HSE06 predicts that TlCoMn$_3$O$_8$ (R$\bar{3}$m) has a calculated E$_g$^dir of 2.97 eV.
PBE predicts that KNaO (P$\bar{6}$2m) has an E$_{form}$ of -1.03 eV atom⁻¹.
PBE gives NbBi (P4/nmm) an E$_{form}$ of -0.01 eV atom⁻¹.
HSE06 gives rutile-type zirconia (P4$_2$/mnm) an atomic volume of 12.8 Å^3/atom. Measurements on ZrO2 (P21/c) find a volume of 11.70 Å³/atom (diffraction).